Fe₇Rh₄Ni₃ (No. 6) by RPBE => DOS within ~0.4 eV of EF 1.096 states/eV per atom, spin polarisation in the vicinity of the Fermi level -3.82 %, largest on-site spin moment 2.631 μB
ordered Sc₀.₇₅Al₀.₂₅N (No. 166) by r²SCAN => ΔEf -1.95 eV/atom
W₂Mo₂Se₃Te₅ (No. 6), +3.38% shear deformation between [100] and [010] by PBE+D3(BJ) => DOS within ~0.4 eV of EF 0.316 states/eV per atom, strain energy 4.565 meV per atom, shear component of the stress tensor 1.881 GPa
ordered SnS₁.₂₅Se₀.₇₅ (No. 8) by LDA => computed electronic band gap 0.69 eV [measured: SnS1.25Se0.75 (alloy, P-3m1): optical gap 1.71 eV (300 K, piezoreflectance)]
AgIn (No. 221) by PBE (remark: without LO-TO splitting) => highest phonon wavenumber at q = 0 (without LO–TO splitting) 93 cm⁻¹
ordered Si₀.₅Ge₂.₅N₄ (No. 82), ε_biax = -1% in the (001) plane by PET-OMAD-S (machine-learned potential) => strain energy 1.708 meV per atom, direction-averaged in-plane stress σip (positive for tension) -2.499 GPa
TiSe₂, freestanding sheet, under an in-plane biaxial strain of +1.2% by PBE => DOS within ~0.2 eV of EF 0.276 states/eV per atom, strain energy 2.111 meV per atom, mean in-plane 2D stress (positive = tensile) 0.896 N/m
ordered PbSe₀.₅Te₀.₅ (No. 156) by r²SCAN (remark: without LO-TO splitting) => highest phonon wavenumber at q = 0 (without LO–TO splitting) 117 cm⁻¹
Ba2MnCdO4 (P4/mmm), +2.4% biaxial strain in the (001) plane by PBEsol => mean atomic volume 17.5 Å3/atom
In₂BSbAs₂ (No. 44) by PET-OMat-S (machine-learned potential) => Debye temperature from elastic wave velocities 271.9 K
In₂BAlN₄ (No. 82), ε_biax = +2% in the (001) plane by PBEsol+D3 => mean atomic volume 11.3 Å3/atom
NiAs-type NiS, ε_biax = +1.2% in the (0001) plane by LDA => mean atomic volume 12.5 Å3/atom [measured: unstrained NiS (P63/mmc): volume 13.60 Å³/atom (diffraction)]
CoSbO₃ (No. 99), ε_biax = +1.6% in the (001) plane by rev-vdW-DF2 => a-axis length 3.703 Å, c 4.657 Å, theoretical density 5.946 g/cm³, average distance from each atom to its closest neighbor 1.939 Å, d_min(O–first shell) 1.752 Å, distance from oxygen to the furthest atom in its first coordination sphere 2.211 Å
InGaPAs (No. 31), ε_biax = +1% in the (001) plane by PET-MAD-S 1.6+D3(BJ) (machine-learned potential) => strain energy 1.385 meV per atom, direction-averaged in-plane stress σip (positive for tension) 0.921 GPa
LaMnAu2 (P4/mmm), +1% biaxial strain in the (001) plane by PBEsol => a-axis length 3.365 Å, c 7.152 Å, theoretical density 12.05 g/cm³, average distance from each atom to its closest neighbor 2.882 Å, d_min(Mn–first shell) 2.773 Å, distance from manganese to the furthest atom in its first coordination sphere 2.773 Å
BeZnSeTe (No. 25), +3.6% (100) biaxial strain, out-of-plane dimension fixed by GW (G0W0@PBE) => computed smallest valence-to-conduction band gap at the same k-point 2.065 eV